Formula; Space group; Functional; Result; experiment
cubic potassium hexachlorotellurate; -; AFQMC on cohesion (against r2SCAN+rVV10); AFQMC correction to the cohesive energy -0.10 eV/atom; -
orthorhombic LaScO3; Pnma; DFT-r2SCAN; ΔEf -3.8 eV/atom; -
F8GaLi5; Cmmm; DFT-HSE06; "calculated minimum direct band gap 9.47 eV; calculated fundamental gap including spin–orbit effects 9.34 eV"; -
(11-20)-oriented Cd5STe4 surface; R3m; r2SCAN+rVV10; specific surface energy 0.3 J/m2; -
RuAl2; Fddd; DFT-HSE06; calculated bandgap 0.6 eV; band gap = 0.3 eV (polycrystal, 95% dense, Arrhenius fit of resistivity above 500 K)
silicon monoselenide (SiSe); Pnma; r2SCAN+rVV10; compression modulus 22 GPa; -
C3Ti2Zr2; C2/m; DFT-r2SCAN; total magnetic moment per atom 0.0 μB per atom; -
C15 CaIr2; Fd-3m; DFT-r2SCAN; "shear modulus μ 73 GPa; modulus of elasticity 193 GPa"; -
chalcopyrite cadmium silicon arsenide; I-42d; DFT-r2SCAN; ΔEf -0.2 eV/atom; formation enthalpy = -74.5 kJ/mol, or -0.193 eV/atom
Ag5Au4Li; P-1; DFT-r2SCAN; "shear modulus μ 28 GPa; modulus of elasticity 77 GPa"; -
(01-18)-oriented GeS3Y4 surface; R-3m; DFT-r2SCAN; E_vac − EF 2.8 eV; -
Ba4Nb4O11; P4/mmm; DFT-r2SCAN; "shear modulus μ 89 GPa; modulus of elasticity 225 GPa"; -
(001)-oriented Ag3RbTe2 surface; C2/m; DFT-r2SCAN; specific surface energy 0.2 J/m2; -
cubic Laves phase HfZn2; -; DFT-r2SCAN; compression modulus 122 GPa; -
K3TaTe4; I-43m; PBEsol+DMFT at 600 K with a fixed double counting; magnetic-ion character at the poorer band edge in DMFT, set to 0 if gapless or if a wide band determines the gap 0.00 %; -
RbAlP; P-3m1; DFT-r2SCAN; "crystallographic density Dx 2.54 g/cm^3; energy above the lowest-energy combination of other phases 215 meV/atom; cohesive energy per atom 3.00 eV/atom; DOS(EF) 0.14 per eV per atom"; -